DFT results

crystal	space group	case	theory	remark	result	experimental value
Au8Sn	No. 139	-	r2SCAN	-	lattice constant a 8.918 Å; lattice constant c 4.102 Å; density 17.25 g/cm³; mean distance to the nearest neighbour 2.919 Å; mean distance from Au to its 12 nearest neighbours 2.947 Å	-
Pt3PdNi2Si6	No. 25	-	r2SCAN	-	density of states within about 0.4 eV of the Fermi level 0.251 states/eV per atom; shear modulus (Hill average) 75.59 GPa; Young's modulus (Hill average) 199.2 GPa; Poisson's ratio (Hill average) 0.318; longitudinal speed of sound in a polycrystal 5.317 km/s; transverse speed of sound in a polycrystal 2.747 km/s	-
HfMoGe(001) surface	No. 62	4.1 Å slab	r2SCAN+D3(BJ)	-	work function 4.4 eV	-
Ca2AsH(100) surface	No. 129	8.7 Å slab	HSE06	-	distance between the film's outermost nuclei 7.574 Å; shortest distance between two atoms 2.212 Å	-
Sr2Pd2Ga	Fdd2	(100) surface, 10.1 Å film	r2SCAN	-	work function 2.9 eV	-
Nb5Mo4	I4/mmm	(110) surface, 13.6 Å film	PBEsol	-	surface energy 2.7 J/m2	-
Mg5Zr4	No. 139	-	HSE06	-	elastic constant C33 82.35 GPa; elastic constant C44 63.35 GPa; Poisson's ratio (Hill average) 0.249; longitudinal speed of sound in a polycrystal 5.287 km/s; transverse speed of sound in a polycrystal 3.057 km/s; elastic Debye temperature 356.5 K	-
Pt2Pd8Sn(001) surface	No. 12	17.8 Å slab	r2SCAN+rVV10	-	surface energy 2.4 J/m2	-
Sn4PtS9Se	No. 8	two-dimensional crystal, 2L	LDA	doubtful	ionization energy 6.6 eV	-
CuZnRhO4	No. 74	-	r2SCAN	-	density of states within about 0.4 eV of the Fermi level 0.596 states/eV per atom	-
MnNi2Al3	-	(110) film, about 8 Å thick, with Ga for the outermost Al	PBEsol+DMFT	-	largest lasting moment of a d shell in the paramagnet 3.029 μB; largest instantaneous moment of a d shell 3.287 μB	-
K2CaMgAs2	No. 115	As-site Sn, 1-in-8 replacement	LDA	doubtful: it includes the strain energy of another functional's geometry	substitution energy 2.0 eV	-
Ti3MoCo2Si3	No. 38	-	r2SCAN	-	volume 13 Å³/atom	-
CoPd4Al5(101) surface	No. 123	11.6 Å slab	HSE06	doubtful: it includes the strain energy of another functional's geometry	surface energy 2.0 J/m2	-
Sr5Ge3	No. 140	Ge-site In (8-fold site), 1-in-12 replacement	r2SCAN	-	density of states within about 0.4 eV of the Fermi level 0.568 states/eV per atom	-
TiNiAl2	Cmcm	-	MACE-MPA-0 (machine-learned potential)	-	volume 14 Å³/atom	-
Nb5Ni	-	(010) surface slab, approximately 13 Å thick, {110} in cubic notation	MGGAC	-	work function 4.7 eV	-
Ti3Cu4Si2	P-62m	-	PBEsol	-	bulk modulus 163 GPa	-
GaTe	No. 166	-	HSE06+D3(BJ)	doubtful: differences from other cells or methods may come from unequal k-meshes, smearings or other settings	bulk modulus 32 GPa	GaTe (C2/m): bulk modulus = 30 GPa (lattice constants under pressure)
Ru4Ni(010) surface	No. 71	5.5 Å slab	PET-OMat-S (machine-learned potential)	-	surface energy 2.9 J/m2	-
zinc blende GaSb	-	Ga-site W, 1-in-16 replacement	r2SCAN+rVV10	doubtful: a missing or small moment may come from starting with too little spin, or none	net spin moment of the cell 1 μB; largest spin moment on one atom 0.719 μB	-
ScNi2Zn(110) surface	No. 123	6.6 Å slab	HSE06	-	calculated band gap 0.0 eV	-
Pt7Ag4(001) surface	No. 12	20.1 Å slab	r2SCAN	-	density of states within about 0.2 eV of the Fermi level 0.783 states/eV per atom	-
Ge2Bi2Se5(010) surface	No. 8	5.7 Å slab	PBEsol	-	surface energy 0.2 J/m2	-